InSiTe3 (P-31m), sheet, 2 layers by r2SCAN+D3(BJ) → theoretical band gap 0.92 eV
Rb$_{2}$InGaAs$_{2}$O (P1, No. 1) by SOGGA → theoretical band gap 0.81 eV
Nb$_{6}$Mn$_{5}$Ru (Immm, No. 71), (001) face, 12.9 Å film by HISS → theoretical band gap 0.00 eV
V3Te2 (I4/mmm), sheet, 1 layer by HISS+SOC → theoretical band gap 0.00 eV
Rh$_{2}$Si (Pnma, No. 62), (100) face, 8.0 Å film by HSE06 hybrid DFT → theoretical band gap 0.00 eV
cobalt phosphoselenide (P2$_{1}$/c, No. 14) by DFT-LDA → theoretical band gap 0.00 eV
ZnCd$_{5}$O$_{6}$ (P31m, No. 157) by HSE06 hybrid DFT → theoretical band gap 1.24 eV; vs experimental value: ZnCd5O6 (alloy, Fm-3m): optical gap = 2.88 eV (film, optical absorption)
MoPt3 (Pmmm) by HSE06 hybrid DFT → theoretical band gap 0.00 eV